First-principles data

When MgLu₂HfO₆ (space group R3̄) is calculated with GGA-PBEsol, the heat of formation is -3.32 eV per atom.

We ran HSE on LaOsGe₃ (space group I4mm) and found that its volume is 20.0 Å^3/atom.

When Ag2CoSnS4 (space group I-42m) is calculated with r²SCAN (remark: not the ground state), the maximum spin magnetic moment on a single atom is 2.384 μ_B.

We ran MACE-MPA-0 (machine-learned potential) on MgSc4Zr (space group P4/mmm) and found that its C44 is 50.28 GPa, its VRH Poisson's ratio is 0.246, its isotropic aggregate VP is 5.038 km s⁻¹, its shear sound speed (polycrystalline) is 2.923 km s⁻¹ and its ΘD (elastic) is 334.6 K.

We ran PET-MAD-S 1.6 (machine-learned potential) on CsRbCa2As2 (space group P4mm) and found that its heat of formation is -1.05 eV per atom.

When MgZnSn₂As₄ (space group I4̄) is calculated with GGA-PBEsol (remark: without LO-TO splitting), the highest phonon wavenumber at q = 0 (without LO–TO splitting) is 302 cm-1.

When CrIr3 (space group R-3m) is calculated with r²SCAN, the unit-cell edge length a is 5.382 Å, the cell parameter along the c axis is 6.593 Å, the crystal density is 18.93 g/cm³, the mean distance to the closest neighbouring atom is 2.691 Å and the average distance from Cr to its 12 nearest neighbors is 2.691 Å.

We ran GGA-PBEsol on Nb2N (space group P42/mnm) and found that its ρλ figure of merit for c-axis transport is 8.707 10⁻¹⁶ Ω m².

When MgBi4O8 (space group P-1) is calculated with r²SCAN, the mh* (harmonic average over directions) is 1.254 mₑ.

When ZnSiAs2 (space group R3m) is calculated with r²SCAN, the volume is 21.8 Å^3/atom.

We ran GGA-PBEsol on HfZrW₂V₄Ge₄ (space group I4mm) and found that its heat of formation is -0.37 eV per atom.

We ran r²SCAN on Mn₃Co₄Ge (space group I4/mmm) (remark: without LO-TO splitting) and found that its highest phonon wavenumber at q = 0 (without LO–TO splitting) is 308 cm-1.

When YHf2N3 (space group P-3m1) (-2% uniaxial strain along [0001]) is calculated with GGA-PBEsol, the near-Fermi-level density of states (DOS, window half-width ≈ 0.2 eV) is 0.248 states/eV per atom, the strain-induced change in total energy is 5.739 meV/atom and the uniaxial tensile stress (negative in compression) is -7.543 GPa.

We ran GGA-PBEsol on TaPd2Al (space group P4/mmm) and found that its near-Fermi-level density of states (DOS, window half-width ≈ 0.2 eV) is 0.617 states/eV per atom, its average Fermi velocity is 5.253 10⁵ m/s, its Hill-averaged shear modulus GH is 78.46 GPa, its polycrystalline Young's modulus (Hill) is 208.3 GPa, its C11 is 287.5 GPa and its C12 is 138.9 GPa.

When CaIr₂Al₃ (space group P4/mmm) is calculated with RPA@r2SCAN, the heat of formation is -0.67 eV per atom.

When Zr₂AgCu (space group P4/mmm) is calculated with HSE, the volume is 18.6 Å^3/atom.

When chalcopyrite MgSiN2 (space group I-42d) is calculated with GGA-PBEsol (remark: without LO-TO splitting), the highest phonon wavenumber at q = 0 (without LO–TO splitting) is 866 cm-1. In experiments on MgSiN2 (wurtzite-derived orthorhombic, Pna21), the highest zone-centre phonon is 1026 cm⁻¹ (powder, Raman).

When BaAsO₃ (space group Fm3̄m) is calculated with r²SCAN (remark: without LO-TO splitting), the highest phonon wavenumber at q = 0 (without LO–TO splitting) is 580 cm-1.

We ran GAM on CsO₂Cl (space group C2/c) and found that its mean electronic dielectric constant ε∞ is 2.324 and its long-wavelength refractive index n∞ averaged over polarisation directions is 1.524.

We ran BEEF-vdW on VIr₃ (space group Pm3̄m) (at 3 gigapascals) (remark: without LO-TO splitting) and found that its highest phonon wavenumber at q = 0 (without LO–TO splitting) is 180 cm-1.

We ran GGA-PBEsol on SrYAu₂Zn₂ (space group P3̄m1) (remark: without LO-TO splitting) and found that its highest phonon wavenumber at q = 0 (without LO–TO splitting) is 180 cm-1.

We ran rev-vdW-DF2 on La2GaAl2Ge (space group P-6m2) and found that its heat of formation is -0.69 eV per atom.

When Mg₃Zn₅Ge₄ (space group P4̄3m) is calculated with r²SCAN, the heat of formation is -0.09 eV per atom.

When Lu2S3 (space group Fddd) (on the lattice of Y2S3) is calculated with GGA-PBEsol, the mean distance to the closest neighbouring atom is 2.665 Å and the avg. NN distance at the Lu site (6 neighbors) is 2.703 Å.